Simulation summary

monoclinic InGa2AlP4 [Cm, no. 8] by PET-OMAD-S (machine-learned potential) => atomic volume 21 Å^3/atom
monoclinic ordered Hf0.25Zr0.75O2 [C2/m, no. 12], -4.5% strain applied along the [010] axis by PBEsol => elastic strain energy 31.94 meV atom⁻¹, tension-positive uniaxial stress -18.02 GPa
WHfTe4, two-dimensional crystal, ε_biax = +1.5% in plane by PBE => elastic strain energy 4.182 meV atom⁻¹, mean in-plane stress (σ_xx + σ_yy)/2 (negative in compression) 1.105 N/m
Y2AlN3 [C2/m], on the lattice of Sc2AlN3 by r2SCAN => average distance from each atom to its closest neighbor 2.073 angstrom, ⟨d⟩ from the Y site to its 6 NNs 2.219 angstrom
cubic zinc phosphide (Zn3P2) [Ia-3, no. 206], (001)-plane biaxial strain: +3% by PBE => atomic volume 19 Å^3/atom [lab value: unstrained Zn3P2 (P42/nmc): volume 18.59 Å³/atom (diffraction)]
ZnTe [F-43m], +1.5% biaxial strain in the (001) plane, other dimensions held by GLLB-SC => computed band gap 1.5 eV [lab value: unstrained ZnTe (F-43m): band gap 2.2 eV (approximate)]
half-Heusler DyPtBi by r2SCAN (remark: not the ground state) => DOS within ~0.2 eV of E_F 2.545 states/eV per atom, avg. Fermi velocity v_F 0.514 10⁵ m/s, spin polarization around the Fermi energy -94.03 %, maximum local spin moment 4.725 μB
Ni [Fm-3m], spins ferromagnetic by LDA (remark: doubtful: the average over energy may be far from the value at the Fermi level itself, and can even change the other way) => DOS within ~0.4 eV of E_F 1.560 states/eV per atom, spin polarization around the Fermi energy -57.10 %
TaMoSe4, two-dimensional crystal, uniaxially strained in-plane by +1.5%, normal to a shortest lattice vector by PBE => DOS within ~0.2 eV of E_F 0.557 states/eV per atom, elastic strain energy 2.274 meV atom⁻¹, uniaxial stress as force per unit width (positive for tension) 1.387 N/m
tetragonal Os6Al2C [P4/mmm, no. 123] by MACE-MPA-0 (machine-learned potential) (remark: without LO-TO splitting) => highest Γ-point phonon frequency 384 cm⁻¹
monoclinic Nb3WC2 [Cm, no. 8] by PBEsol => heat of formation -0.5 eV/atom
monoclinic CoFeTiO5 [Cm, no. 8] by PET-OMat-S (machine-learned potential) => atomic volume 11 Å^3/atom
TiZr3O8 [Pmm2] by LDA => atomic volume 11 Å^3/atom
Sb2BP2As [Cm] by LDA => DOS within ~0.4 eV of E_F 0.245 states/eV per atom
tetragonal K2Cr4O9 [P4_2/m, no. 84] by PBE+U => total magnetic moment per atom 0.0 μB per atom
BaPbHfZrO6 [Pmmm] by PBEsol => theoretical density 8.256 g/cc, average distance from each atom to its closest neighbor 2.241 angstrom, a-axis lattice constant 4.150 angstrom, unit-cell edge length b 5.866 angstrom, unit cell dimension c 5.867 angstrom, ⟨d⟩ from the Pb site to its 12 NNs 2.935 angstrom
KBiHf2S6 [P4/mmm] by MACE-MPA-0 (machine-learned potential) => heat of formation -1.0 eV/atom
rutile ruthenium(IV) oxide by LDA (VWN) => DOS within ~0.2 eV of E_F 0.600 states/eV per atom
Sb [Pm-3m] by r2SCAN => atomic volume 30 Å^3/atom [lab value: volume 31.55 Å³/atom (diffraction)]
CuAu-I ordered GaInAs2 [P-4m2], at 1.5 GPa by MACE-MPA-0 (machine-learned potential) => atomic volume 26 Å^3/atom
monoclinic ordered PdGe0.5Si0.5 [P2_1, no. 4] by PBEsol => DOS within ~0.2 eV of E_F 0.294 states/eV per atom
cubic EuPdCdIn [F-43m, no. 216] by PBEsol => heat of formation -0.4 eV/atom
Sr2FeVO6 [P4/mmm] by PBEsol => atomic volume 11 Å^3/atom
hexagonal MoReSe4 [P-6m2, no. 187] by SevenNet-l3i5 (machine-learned potential) (remark: doubtful: it includes the strain energy of another functional's geometry) => heat of formation -0.4 eV/atom
Co2CuPtAl4 [P1], +1.6% uniaxial strain along [001], other dimensions held by PET-OMAD-S (machine-learned potential) => elastic strain energy 2.607 meV atom⁻¹, tension-positive uniaxial stress 4.033 GPa
orthorhombic ordered Sn0.1Ge0.9 [Imm2, no. 44], pressure: 2 GPa by PBE (remark: doubtful) => DOS within ~0.2 eV of E_F 0.019 states/eV per atom
cubic PtTiSi [F-43m, no. 216] by WC => avg. Fermi velocity v_F 1.856 10⁵ m/s, maximum local spin moment 0.134 μB
monoclinic Ba4TiSnO8 [C2/m, no. 12] by LDA => computed band gap 2.8 eV
monoclinic ordered Ge2.5Si0.5N4 [Pm, no. 6], pressure: 20 GPa by PBE => a-axis lattice constant 7.788 angstrom, unit-cell edge length b 3.004 angstrom, unit cell dimension c 7.832 angstrom, theoretical density 5.311 g/cc, average distance from each atom to its closest neighbor 1.783 angstrom, shortest Ge nearest-neighbour distance 1.801 angstrom
monoclinic GeSiS2Se2 [C2, no. 5], -0.5% strain applied along the [001] axis by LDA => longest Ge–neighbour distance in the first coordination sphere 2.357 angstrom, mean transverse normal strain 0.096 %
trigonal Zr2TiS6 [P-3m1, no. 164] by LDA => heat of formation -1.4 eV/atom
tetragonal CoNiCu [I4mm, no. 107] by SCAN => DOS within ~0.2 eV of E_F 0.688 states/eV per atom, avg. Fermi velocity v_F 3.962 10⁵ m/s, spin polarization around the Fermi energy -60.78 %, maximum local spin moment 1.940 μB